DFT results

Calculations on the Cu-Hf compound CuHf in Pm3̄m with LDA (remark: doubtful: it includes the strain energy of another functional's geometry) yield a formation energy of -0.10 eV atom⁻¹. Calculations on Zn₄Pb₃SiAs₈ in C2 with PET-OMAD-S (machine-learned potential) yield a G_Hill of 23.74 GPa, a VRH-averaged elastic modulus E of 62.25 GPa, an isotropic Poisson ratio (VRH) of 0.311, a longitudinal wave speed c_L in a polycrystal of 3.714 km s⁻¹, a polycrystalline transverse sound velocity of 1.945 km s⁻¹ and an elastic-constant Debye temperature T_D of 221.6 K. Calculations on the lanthanum osmium zinc carbide LaOs₂Zn₂C in P4/mmm with r2SCAN yield a formation energy of -0.22 eV atom⁻¹. Calculations on Sr₂YBiO₂Te₃ in Cm (+2.4% biaxial strain in the (001) plane) with PBEsol yield an E_strain of 6.695 meV atom⁻¹ and an average in-plane stress (σ_xx + σ_yy)/2 (tensile > 0) of 1.605 GPa. Calculations on the Mn-Fe-Tl compound MnFe₅Tl₄ in P4/mmm with optB86b-vdW+SOC yield a N(E) within ~0.2 eV of E_F of 1.048 states/eV per atom, a maximum local spin moment of 2.415 μB and a largest absolute orbital contribution to an atom's magnetic moment of 0.126 μB. Calculations on YCuP2Te6 in P-31c with LDA yield a calculated minimum vertical band gap of 0.368 eV. Calculations on the Mo-Ir-Ag-Pt compound Mo₂IrAg₂Pt₃ in Pmm2 with PBEsol yield a bulk modulus K of 258 GPa. Calculations on the lead tin selenide Pb₅SnSe₆ in P3̄m1 (+3% biaxial strain in the (11-20) plane) with HSE06 yield a (112̄0) out-of-plane strain of -2.043 %. With r2SCAN, we obtain for the calcium copper oxide CaCu₂O₃ in Pmmn (-1% biaxial strain in the (001) plane) a cell volume per atom of 12.1 A^3/atom. Calculations on cesium lead triiodide in Cmcm with r2SCAN yield a maximum first-shell bond length around cesium of 4.041 Å. Calculations on ordered Hf₀.₅Ti₀.₅MoSi₂ in Pmm2 with r²SCAN+rVV10 (remark: doubtful: it includes the strain energy of another functional's geometry) yield a formation energy of -0.34 eV atom⁻¹. Calculations on Cu2ZnSnS4 in Pmn21 (-1.2% biaxial strain in the (010) plane) with r2SCAN yield a cell volume per atom of 19.6 A^3/atom. When unstrained Cu2ZnSnS4 (I-4) is measured, the volume is 20.02 Å³/atom (293 K, diffraction). With PBEsol, we obtain for the lanthanum indium sulfide LaInS₂ in R3̄m (-1.5% biaxial strain in the (0001) plane) a hole effective mass (harmonic mean over directions) of 0.349 m_e, an E_strain of 2.965 meV atom⁻¹ and an average in-plane stress (σ_xx + σ_yy)/2 (tensile > 0) of -1.046 GPa. With r2SCAN, we obtain for the titanium cobalt arsenide TiCo₂As₂ in P3̄m1 (+0.5% uniaxial strain along [1-100]) a lattice constant a of 3.790 Å, a c of 5.859 Å, a density of 7.218 g/cm3, a ⟨d_NN⟩ of 2.337 Å, a minimum first-shell coordination distance d_min of Ti of 2.638 Å and a maximum first-shell bond length around titanium of 2.645 Å. With N12, we obtain for Sn₃Pb₃S₂Te₄ in Pm (+1% uniaxial strain along [100]) an E_strain of 0.308 meV atom⁻¹ and a uniaxial stress (+ tensile, − compressive) of 0.333 GPa. With mBJ, we obtain for MgGa₂SSe₃ in P1 a calculated bandgap energy of 3.21 eV. Calculations on Ba2MnB2O6 in C2/m (no spin) with vdW-DF-cx yield a calculated bandgap energy of 0.00 eV. With HSE12, we obtain for ordered Cs₀.₂₅Rb₀.₇₅GdS₂ in R3̄m (on the lattice of CsRb3Gd4Se8) a total magnetic moment per atom of 1.75 μB/atom. Calculations on SnMg₅Se₄Te₂ in P3m1 with r2SCAN yield a formation energy of -1.09 eV atom⁻¹. Calculations on C₁₂H₈N₂Te₄ in P1̄ (at 0.5 GPa) with r2SCAN yield a N(E) within ~0.4 eV of E_F of 0.084 states/eV per atom. Calculations on Hf₂CS MAX phase (-1% biaxial strain in the (0001) plane) with PET-OMAD-S (machine-learned potential) yield a cell volume per atom of 14.3 A^3/atom. Calculations on Ni3In4Sn in P4mm (+1.5% uniaxial strain along [110]) with r2SCAN yield a lattice constant a of 3.142 Å, a c of 14.77 Å, a density of 8.591 g/cm3, a ⟨d_NN⟩ of 2.754 Å, a minimum first-shell coordination distance d_min of Sn of 2.717 Å and a maximum first-shell bond length around tin of 2.745 Å. Calculations on C₈H₆ClN in P1̄ with rVV10 yield a calculated minimum vertical band gap of 3.467 eV. With rVV10, we obtain for C₄H₉NO₂S in P1̄ (remark: doubtful: the cell isn't fully relaxed) a calculated bandgap energy of 4.03 eV. Calculations on AsS₂ in Pa3̄ with r²SCAN+D3(BJ) yield a formation energy of 0.17 eV atom⁻¹. With PET-OMat-S (machine-learned potential), we obtain for the strontium iron bismuth oxide SrFeBi₂O₆ in R3 a lowest optical phonon frequency at Γ (imaginary shown as negative) of 94.36 1/cm. With r2SCAN, we obtain for Tl4S5Te in I4/m a density of 7.189 g/cm3, a ⟨d_NN⟩ of 2.775 Å, a lattice constant a of 9.482 Å, a c of 5.680 Å and an avg. 1NN shell distance (S site) of 2.747 Å. Calculations on HfTi2N in Cmmm with HSE06 yield a N(E) within ~0.2 eV of E_F of 0.280 states/eV per atom and an average Fermi velocity of 5.438 10⁵ m/s. Calculations on RbCrTeO₆ in P312 with PET-OMat-S (machine-learned potential) yield a bulk modulus K of 48 GPa. Calculations on PS₂ in C2 (on the lattice of AsS2) with HSE06+D3 yield a ⟨d_NN⟩ of 2.102 Å and a P-site bond length averaged over the 3 nearest neighbours of 2.139 Å. Calculations on ordered Ta₀.₂₅Nb₀.₇₅N in P2₁/m (at 12 GPa) with PBEsol (remark: doubtful: the cells may differ in a second way, such as a distortion that only some of them made, so their differences needn't come from the stated change) yield a cell volume per atom of 10.2 A^3/atom. With r2SCAN, we obtain for the Fe-Al-Pb compound FeAlPb in I4mm a formation energy of 0.35 eV atom⁻¹.